DFT results

MACE-MPA-0 (machine-learned potential) run on NbNi6Ga [P4/mmm] (remark: without LO-TO splitting) finished: top zone-centre optical mode = 254 cm⁻¹
GGA-PBEsol run on Ti₂RuCu [Fm3̄m, cubic] (remark: without LO-TO splitting) finished: top zone-centre optical mode = 257 cm⁻¹
r²SCAN run on MgTiO3 [Pnma], on the lattice of MgSiO3 (remark: without LO-TO splitting) finished: top zone-centre optical mode = 970 cm⁻¹; vs experiment: unstrained MgTiO3 (R-3): highest zone-centre phonon = 714 cm⁻¹ (powder, 293 K, Raman spectroscopy)
PET-OMat-S (machine-learned potential) run on La₂Pd₂GeAs [P6̄m2, hexagonal], P = 2 GPa (remark: without LO-TO splitting) finished: top zone-centre optical mode = 205 cm⁻¹
GGA-PBEsol run on Ga₃NP₂ [Pmm2, orthorhombic] (remark: without LO-TO splitting) finished: top zone-centre optical mode = 581 cm⁻¹
GGA-PBEsol run on Zr₄BN₃ [Pm3̄m, cubic] (remark: without LO-TO splitting) finished: top zone-centre optical mode = 586 cm⁻¹
GGA-PBEsol run on Cs2CaI3Cl [Immm] (remark: without LO-TO splitting) finished: top zone-centre optical mode = 263 cm⁻¹
HSE run on Ba₂TaS₂Se₂ [I4/mmm, tetragonal] (remark: without LO-TO splitting) finished: top zone-centre optical mode = 371 cm⁻¹
PET-OMat-S (machine-learned potential) run on Au₂ZnGeTe₄ [I4̄, tetragonal] (remark: without LO-TO splitting) finished: top zone-centre optical mode = 191 cm⁻¹
rVV10 run on CoTeI [Pmmn, orthorhombic], under uniaxial strain of +2.4% in the [100] direction, other dimensions fixed (remark: without LO-TO splitting) finished: top zone-centre optical mode = 224 cm⁻¹
GGA-PBEsol run on HfIr₂Cu [I4/mmm, tetragonal] (remark: without LO-TO splitting) finished: top zone-centre optical mode = 186 cm⁻¹
r²SCAN run on LaSc₃S₄ [Pm3̄m, cubic], biaxially strained by +0.75% in the (001) plane (remark: without LO-TO splitting) finished: top zone-centre optical mode = 380 cm⁻¹
r²SCAN run on Sc₂PbSnO₆ [R3, rhombohedral] (remark: without LO-TO splitting) finished: top zone-centre optical mode = 666 cm⁻¹
SevenNet-l3i5 (machine-learned potential) run on ordered CuGaSe₁.₅Te₀.₅ [C2, monoclinic], sheared by +1.2% between the [100] and [010] axes (remark: without LO-TO splitting) finished: top zone-centre optical mode = 225 cm⁻¹
N12 run on Cd3Hg2S4Te [Imm2], at 2 GPa (remark: without LO-TO splitting) finished: top zone-centre optical mode = 282 cm⁻¹
LDA run on AuAgCl₆ [R3̄, rhombohedral], (0001) plane strained biaxially by -1.5%, remaining dimensions unchanged (remark: without LO-TO splitting) finished: top zone-centre optical mode = 314 cm⁻¹